DFT results

TaRhP in Pnma was studied in r2SCAN (remark: In frozen waves, with the same functional and other k-points, the mode nearest to the one at 48 cm⁻¹ lies at 58, so that frequency is doubtful), where its pressure coefficient of the highest-frequency mode equals 2.9 cm-1/GPa, its −∂ln ν/∂ln V for the topmost phonon mode equals 1.83, its smallest Gruneisen parameter of phonon modes at 50 cm-1 and above equals 1.79 and its bulk modulus equals 257 GPa.

wurtz-kesterite Ag₂FeSiS₄ was studied in r2SCAN and HSE06, where its wavenumber ν̃ of the most intense IR line equals 495 cm⁻¹, its highest infrared intensity among the vibrational modes equals 662 km/mol, its combined IR intensity of all vibrational modes equals 2598 km/mol and its highest infrared-active longitudinal optical mode frequency equals 531 cm⁻¹.

Within r2SCAN+SOC, mobile electrons in Ag₃NbS₄ in P4̄3m is found to have a highest power factor normalised by the relaxation time at 300 K of 13 ×10¹⁰ W/(m K² s), a highest power factor normalised by the relaxation time at 600 K of 23 ×10¹⁰ W/(m K² s) and a highest power factor normalised by the relaxation time at 900 K of 23 ×10¹⁰ W/(m K² s).

P-type carriers in LiBaZr₂F₁₁ in I4/m was studied in HSE06+SOC (remark: The holes are so heavy that they may hop rather than move in bands, which the calculation assumes), where its thermopower at 300 K for a doping level of 1e+18 cm⁻³ equals 729 μV K⁻¹, its thermopower at 300 K for a doping level of 1e+19 cm⁻³ equals 530 μV K⁻¹, its thermopower at 300 K for a doping level of 1e+20 cm⁻³ equals 332 μV K⁻¹ and its thermopower at 300 K for a doping level of 1e+21 cm⁻³ equals 129 μV K⁻¹.

Within r2SCAN, calcium ferrite-type CaAl₂O₄ (T/K = 300) is found to have a 50% thermal conductivity accumulation frequency at 100 nm grain size of 191 cm⁻¹ and a 90% thermal conductivity accumulation frequency at 100 nm grain size of 365 cm⁻¹.

Mobile electrons in half-Heusler TiPtGe in F4̄3m was studied in r2SCAN+SOC (remark: The undoped crystal's own electrons and holes change the coefficient by 10 μV/K or more up to 10¹⁹ per cm³ at 900 K, and the second set's often at heavier doping and lower temperature too. Those values hang on the gap, and on giving electrons and holes the same relaxation time), where its thermopower at 300 K for a doping level of 1e+18 cm⁻³ equals -538 μV K⁻¹, its thermopower at 300 K for a doping level of 1e+19 cm⁻³ equals -342 μV K⁻¹, its thermopower at 300 K for a doping level of 1e+20 cm⁻³ equals -161 μV K⁻¹ and its thermopower at 300 K for a doping level of 1e+21 cm⁻³ equals -62 μV K⁻¹.

14H-SiC in P3m1 (T/K = 300) was studied in r2SCAN, where its median mean free path of heat-carrying phonons equals 540 nm, its thermal-conductivity-weighted median phonon group velocity equals 7.0 km/s and its median lifetime of heat-carrying phonons equals 82 ps.

Within r2SCAN+U and PBEsol+U, Co₂GeO₄ in R3̄m is found to have a wavenumber ν̃ of the most intense IR line of 648 cm⁻¹, a highest infrared intensity among the vibrational modes of 1321 km/mol, a combined IR intensity of all vibrational modes of 4184 km/mol and a highest infrared-active longitudinal optical mode frequency of 743 cm⁻¹.

Cs₂NaInF₆ in Fm3̄m was studied in r2SCAN, where its cell volume per atom equals 18 A^3/atom. In experiments on it, the volume is 17.65 Å³/atom (diffraction).

Within r2SCAN, ScPtAl in Pnma is found to have a pressure coefficient of the highest-frequency mode of 4.5 cm-1/GPa, a −∂ln ν/∂ln V for the topmost phonon mode of 1.74, a smallest Gruneisen parameter of phonon modes at 50 cm-1 and above of 0.0 and a bulk modulus of 133 GPa.

Within r2SCAN, V₂Cr₂C₃ in C2/m is found to have an E_form of -0.3 eV/atom.

Mobile electrons in BaSrPdO₃ in C2/m was studied in HSE06+SOC, where its thermopower at 600 K for a doping level of 1e+18 cm⁻³ equals -664 μV K⁻¹, its thermopower at 600 K for a doping level of 1e+19 cm⁻³ equals -466 μV K⁻¹, its thermopower at 600 K for a doping level of 1e+20 cm⁻³ equals -269 μV K⁻¹ and its thermopower at 600 K for a doping level of 1e+21 cm⁻³ equals -86 μV K⁻¹.

Mg2ZnTe3 in Cc was studied in r2SCAN+rVV10, where its shortest Zn–Te distance equals 2.65 Å and its shortest Mg–Te distance equals 2.77 Å.

HfTi₂N₃ in Immm was studied in r2SCAN, where its calculated energy gap equals 0.0 eV.

Mobile electrons in γ-Sr₃WO₆ was studied in HSE06, where its thermopower at 900 K for a doping level of 1e+18 cm⁻³ equals -719 μV K⁻¹, its thermopower at 900 K for a doping level of 1e+19 cm⁻³ equals -521 μV K⁻¹, its thermopower at 900 K for a doping level of 1e+20 cm⁻³ equals -323 μV K⁻¹ and its thermopower at 900 K for a doping level of 1e+21 cm⁻³ equals -123 μV K⁻¹.

CsSb₂S₄ in P1̄ was studied in HSE06+SOC, where its 900 K conductivity-to-relaxation-time ratio (undoped) equals 5.1e-05 ×10¹⁸ per Ω m s.

Within r2SCAN+SOC, PbO2 in C2/m (remark: The undoped crystal's own electrons and holes change the coefficient by 10 μV/K or more up to 10¹⁹ per cm³ at 300 K, up to 10²⁰ at 600 K and up to 10²¹ at 900 K, and the second set's often at heavier doping and lower temperature too. Those values, of which some even have their sign reversed, hang on the gap, and on giving electrons and holes the same relaxation time. r2SCAN usually makes a gap too narrow. HSE06 gives these bands a gap of 0.77 eV) is found to have an intrinsic Seebeck coefficient along the direction of highest electrical conductivity at 300 K of -130 μV K⁻¹, an intrinsic Seebeck coefficient along the direction of highest electrical conductivity at 600 K of -87 μV K⁻¹, an intrinsic Seebeck coefficient along the direction of highest electrical conductivity at 900 K of -80 μV K⁻¹, a zero-doping Seebeck coefficient at 300 K in the second most conductive principal direction of -172 μV K⁻¹, a zero-doping Seebeck coefficient at 600 K in the second most conductive principal direction of -119 μV K⁻¹ and a zero-doping Seebeck coefficient at 900 K in the second most conductive principal direction of -108 μV K⁻¹.

CaVO₂ in R3̄m was studied in r2SCAN+U, where its pressure coefficient of the highest-frequency mode equals 3.7 cm-1/GPa, its −∂ln ν/∂ln V for the topmost phonon mode equals 1.13, its smallest Gruneisen parameter of phonon modes at 50 cm-1 and above equals 1.02 and its bulk modulus equals 148 GPa.

Zn2Si2SbAs3 in C2 was studied in r2SCAN, where its highest linear electro-optical (Pockels) coefficient equals 3.58 pm/V, its largest EO figure of merit n³r equals 146 pm/V and its highest n³r normalized by the relative permittivity in the field direction equals 11.0 pm/V.

Ag2Nb4O11 in Cc was studied in r2SCAN, where its C46 equals 8.4 GPa.

Within r2SCAN, the In 3d core level of LaPdIn2 in Cmcm (reference: indium, in space group 139) is found to have an EB referred to the Fermi level of 443.58 eV, a core-level binding energy shift of -0.32 eV, an initial-state component of the XPS chemical shift of -0.27 eV and a final-state screening contribution to the chemical shift of -0.05 eV.

Within HSE06+SOC, electrons in HfZrON2 in I4mm is found to have a highest power factor normalised by the relaxation time at 300 K of 10 ×10¹⁰ W/(m K² s), a highest power factor normalised by the relaxation time at 600 K of 20 ×10¹⁰ W/(m K² s) and a highest power factor normalised by the relaxation time at 900 K of 30 ×10¹⁰ W/(m K² s).

CaCO₃ in P321 was studied in r2SCAN, where its wavenumber ν̃ of the most intense IR line equals 1410 cm⁻¹, its highest infrared intensity among the vibrational modes equals 2624 km/mol, its combined IR intensity of all vibrational modes equals 3790 km/mol and its highest infrared-active longitudinal optical mode frequency equals 1560 cm⁻¹.

α-P3N5 in C2/c was studied in r2SCAN, where its mean onsite force constant of the phosphorus atoms equals 827 N/m and its mean onsite force constant of the nitrogen atoms equals 528 N/m.

Within PBEsol, GdSn₂ in Cmcm is found to have an intrinsic resistivity at 300 K of 28 μΩ·cm.

CaSn₂O₅ in Cmcm (T/K = 300) was studied in r2SCAN, where its lattice thermal conductivity along the a axis within a single 100 nm grain equals 4.5 W m⁻¹ K⁻¹, its κL along b in a single 100 nm grain equals 2.8 W m⁻¹ K⁻¹ and its lattice thermal conductivity along the c axis within a single 100 nm grain equals 3.6 W m⁻¹ K⁻¹.

Mobile electrons in Ga₃O₃(PO₄) in R3m was studied in HSE06+SOC, where its thermopower at 900 K for a doping level of 1e+18 cm⁻³ equals -506 μV K⁻¹, its thermopower at 900 K for a doping level of 1e+19 cm⁻³ equals -310 μV K⁻¹ and its thermopower at 900 K for a doping level of 1e+20 cm⁻³ equals -134 μV K⁻¹.

hexagonal perovskite BaNiO₃ was studied in r2SCAN+U+SOC, where its intrinsic electrical conductivity in the a direction divided by the relaxation time at 900 K equals 0.00011 ×10¹⁸ per Ω m s and its intrinsic c-axis conductivity normalised by the relaxation time τ at 900 K equals 0.00015 ×10¹⁸ per Ω m s.

LiCaCrF₆ in P3̄1c (T/K = 300) was studied in r2SCAN+U, where its lattice contribution to the thermal conductivity equals 4.1 W m⁻¹ K⁻¹, its isotopically pure κph equals 4.1 W m⁻¹ K⁻¹, its lattice thermal conductivity including grain-boundary scattering (100 nm grains) equals 3.3 W m⁻¹ K⁻¹, its lattice contribution to the thermal diffusivity equals 1.5 mm²/s, its isochoric volumetric heat capacity equals 2.80 MJ/(m³ K) and its heat-capacity-weighted anharmonic linewidth-to-frequency ratio in percent equals 3.7.

Within r2SCAN+rVV10, Cs₄Bi₂CdCl₁₂ in R3̄m is found to have a phonon contribution to the Helmholtz free energy (T = 50 K) of 18 meV/atom, a phonon contribution to the Helmholtz free energy (T = 100 K) of 9 meV/atom, a phonon contribution to the Helmholtz free energy (T = 200 K) of -24 meV/atom, a phonon contribution to the Helmholtz free energy (T = 298 K) of -68 meV/atom, a phonon contribution to the Helmholtz free energy (T = 600 K) of -246 meV/atom and a phonon contribution to the Helmholtz free energy (T = 1000 K) of -543 meV/atom.

aeschynite-type CaTa₂O₆ was studied in r2SCAN, where its rms vibrational amplitude of calcium along a single axis at T = 0 K equals 0.048 Å, its rms vibrational amplitude of tantalum along a single axis at T = 0 K equals 0.027 Å and its rms vibrational amplitude of oxygen along a single axis at T = 0 K equals 0.054 Å.

Within r2SCAN, K2PbCu(NO2)6 in Fmmm is found to have a maximum phonon frequency of 1402 cm⁻¹, a mean phonon frequency of 439 cm⁻¹, a ΘD from the first moment of the phonon DOS of 842 K, a largest phonon DOS gap of 441 cm⁻¹, an energy of zero-point lattice vibrations of 81.6 meV/atom and a specific isochoric heat capacity cv at T = 298 K of 0.632 J g⁻¹ K⁻¹.